DFT results

YPt2SnP [P4/nmm] / PBE / electronic DOS in a window of about ±0.2 eV centered on the Fermi energy 0.443 states/eV per atom
HfTaNbSi3 [No. 107] / SevenNet-l3i5 (machine-learned potential) (remark: without LO-TO splitting) / highest optical phonon frequency at Γ 424 cm-1
Pb8S7Se [P2/m], -1.5% biaxial strain in the (001) plane / MACE-MPA-0 (machine-learned potential) / atomic volume 27 Å^3/atom
Al4B4Sb5As3 [No. 156] / LDA / atomic volume 21 Å^3/atom
TaMoSe4 [P-6m2] / PBE+D3(BJ) / electronic DOS in a window of about ±0.2 eV centered on the Fermi energy 0.425 states/eV per atom / Voigt–Reuss–Hill shear modulus 34.54 GPa / Hill-averaged Young's modulus 85.03 GPa / elastic tensor component C11 173.4 GPa / elastic tensor component C12 52.90 GPa / elastic tensor component C13 18.55 GPa
Bi2NClI2 [No. 115] / PBEsol / atomic volume 28 Å^3/atom
InPbI3 [Cmcm] / PET-MAD-S 1.6 (machine-learned potential) / bulk modulus K 18 GPa
ordered Mg0.25Zn0.75Se [No. 25] / PBE+D3(BJ) / enthalpy of formation -0.7 eV atom⁻¹
InAlPAs [No. 156] / r2SCAN / lattice parameter a 4.080 Å / c-axis length 20.19 Å / density 4.240 g/cc / nearest-neighbor distance averaged over all atoms 2.479 Å
Ga5Sb4Bi [No. 119], on the lattice of In5Sb4Bi / PBEsol / calculated band gap 0.0 eV
FeTeSe [No. 31], -1.5% uniaxial strain along [010] / B3LYP / calculated band gap 1.9 eV
Ru2Co2NiSi10 [R3m], +0.75% uniaxial strain along [0001] / PBE / electronic DOS in a window of about ±0.4 eV centered on the Fermi energy 0.353 states/eV per atom / strain energy per atom 0.524 meV per atom / uniaxial normal stress (compression negative) 1.686 GPa
CoPtPdNi [P4mm] / SCAN / calculated band gap 0.0 eV
Ga2Al2PAs3 [No. 8], +1% uniaxial strain along [100] / PBEsol / maximum first-shell P–neighbour separation r_max 2.396 Å / mean lateral strain ε_lat -0.210 %
TaWCo6 [No. 123] / PET-OMat-S (machine-learned potential) / atomic volume 12 Å^3/atom
CuAu-type In0.5Ga0.5P / GFN1-xTB (tight binding) (remark: without LO-TO splitting) / highest optical phonon frequency at Γ 334 cm-1 [observed: In0.5Ga0.5P (alloy, F-43m): highest zone-centre phonon = 372 cm⁻¹ (infrared transmission)]
Ni3Pd [No. 166] / EAM (force field) / atomic volume 12 Å^3/atom
ScGaO3 [No. 8] / PBEsol / density 4.614 g/cc / nearest-neighbor distance averaged over all atoms 1.922 Å / lattice parameter a 12.66 Å / b 3.168 Å / c-axis length 6.037 Å / β angle of the conventional unit cell 104.8 degrees
Mo3SnSe8, sheet / LDA (remark: doubtful: it includes the strain energy of another functional's geometry) / enthalpy of formation -0.4 eV atom⁻¹
PdPb4 [Ccce], +1% uniaxial strain along [010], other dimensions held / PBEsol (remark: doubtful) / electronic DOS in a window of about ±0.2 eV centered on the Fermi energy 0.514 states/eV per atom / strain energy per atom 0.492 meV per atom
HfSiC2 [No. 186] / PBEsol / mh* (harmonic average over directions) 0.404 m_e
ordered PbSn0.5Ge0.5 [No. 115] / LDA / atomic volume 34 Å^3/atom
Sc2GaAlO6 [No. 146], -3% biaxial strain in the (0001) plane / MACE-MPA-0 (machine-learned potential) / strain energy per atom 24.70 meV per atom / ⟨σ∥⟩ (tension positive) -12.76 GPa
HfWO5 [No. 6], +1.5% uniaxial strain along [100] / PET-OMAD-S (machine-learned potential) / atomic volume 14 Å^3/atom